Calculated properties

trigonal CdO2H2 [P31m] / HSE06 / theoretical band-gap energy 3.27 eV [experiment: CdO2H2 (P-3m1): band gap 4.45 eV (nanostructure, 40 nm, optical absorption)]
trigonal Co13Zr3Sc2 [P3m1] / LDA / crystallographic density D_x 8.51 g cm⁻³ / DOS at E_F 1.40 per eV per atom
NaLiPbO3 [C2/c] / HSE06 / theoretical band-gap energy 1.83 eV
hexagonal TiZrSi [P-62m] / r²SCAN / crystallographic density D_x 5.26 g cm⁻³ / E_hull (compound itself excluded from the hull) -48 meV atom⁻¹ / cohesive energy E_c 5.86 eV atom⁻¹ / DOS at E_F 0.52 per eV per atom
tetragonal Sc2Sb [P4/nmm] / PBE / average volume per atom 23.4 Å³ per atom [experiment: volume 23.09 Å³/atom (293 K, diffraction)]
monoclinic Mn2NaAsS [P2/m] / r²SCAN / net magnetization 0.00 Bohr magnetons per atom
tetragonal U2LuSbO4 [P4/mmm] / r²SCAN / net magnetization 0.00 Bohr magnetons per atom
tetragonal TiZrLiAs [P4/nmm] / r²SCAN / average volume per atom 17.4 Å³ per atom
Li2CrMn3As3 [C2/c] / r²SCAN / crystallographic density D_x 4.67 g cm⁻³ / cohesive energy E_c 3.32 eV atom⁻¹
Ba2CuReO6 [Fm-3m] / r²SCAN / average volume per atom 13.6 Å³ per atom
Zr2Al [I4/mmm] / PBE / average volume per atom 20.8 Å³ per atom
tetragonal Y2LaGe6 [P-4m2] / the RPA on formation and cohesion (on PBEsol's orbitals) / RPA formation energy -0.65 eV atom⁻¹
cubic VO2 [Pa-3] / PBE / net magnetization 0.33 Bohr magnetons per atom
MnScTiO4 [Imma] / r2SCAN+U / formation energy from the elements -3.03 eV atom⁻¹
tetragonal RuRb3O4 [I-42m] / r²SCAN / average volume per atom 21.4 Å³ per atom
tetragonal MnCsAs [P4/nmm] / r2SCAN+rVV10 / average volume per atom 28.3 Å³ per atom
tetragonal CuNaCs2H6 [I4/mmm] / r²SCAN / average volume per atom 19.2 Å³ per atom
orthorhombic GaBr [Cmcm] / r2SCAN+rVV10 / net magnetization 0.00 Bohr magnetons per atom
orthorhombic RhNiEu2 [Amm2] / r2SCAN+U, with Eu²⁺ and U = 5 eV / r2SCAN+U bandgap with 4f electrons treated as valence 0.00 eV
monoclinic CrSbTe [P21/c] / r2SCAN+rVV10 / average volume per atom 24.3 Å³ per atom
hexagonal Cd2Rh3Sr [P6/mmm] / r²SCAN / average volume per atom 19.7 Å³ per atom
hexagonal Be3Ni2Y [P6/mmm] / r²SCAN / crystallographic density D_x 5.29 g cm⁻³ / E_hull (compound itself excluded from the hull) 32 meV atom⁻¹ / cohesive energy E_c 4.47 eV atom⁻¹ / DOS at E_F 0.42 per eV per atom
rhombohedral MoFe3Li4O8 [R3m] / HSE06 / net magnetization 0.75 Bohr magnetons per atom
orthorhombic ScB2C2 [Pbam] / r²SCAN / crystallographic density D_x 3.26 g cm⁻³ / E_hull (compound itself excluded from the hull) 4 meV atom⁻¹ / cohesive energy E_c 6.87 eV atom⁻¹ / DOS at E_F 0.18 per eV per atom [experiment: density 3.35 g/cm³ (from unit cell)]
hexagonal TiScGdB6 [P6mm] / r²SCAN / formation energy from the elements -0.82 eV atom⁻¹
CsCoO2 [Fd-3m] / r²SCAN / formation energy from the elements -1.39 eV atom⁻¹
tetragonal Hg4CsSb3 [P4/mmm] / r²SCAN / K_0 36 GPa
Gd3O2Cl5 [P21/m] / r2SCAN+rVV10 (remark: the magnetic order is undecided) / maximum atomic magnetic moment μ_max 6.85 μ_B / magnetic polarization J 0.00 T / FM stabilisation energy against the most favourable competing order -2 meV per magnetic atom
orthorhombic Zr2HfO5Te [Pmmn] / HSE06 / theoretical min. direct gap 1.74 eV
Li2MoCl4 [P4/mcc] / r2SCAN+U+rVV10 / theoretical band-gap energy 3.01 eV
ThGeF8 [Cm] / r2SCAN+rVV10 / crystallographic density D_x 5.10 g cm⁻³ / E_hull (compound itself excluded from the hull) 19 meV atom⁻¹
BaFeNiAs2 [I-4m2] / PBE / net magnetization 0.00 Bohr magnetons per atom